Computed values

Formula & Space group & Theory & Hill shear modulus [GPa] & E$_{Hill}$ [GPa] & C$_{11}$ [GPa] & C$_{12}$ [GPa] & C$_{13}$ [GPa] & C$_{33}$ [GPa] & measured \\
\hline
MnFeNi & P3m1 & MEAM (force field) & 55.26 & 149.1 & 262.0 & 126.7 & 109.4 & 263.9 & MnFeNi (alloy, Fm-3m): shear modulus = 76.1 GPa (293 K) \\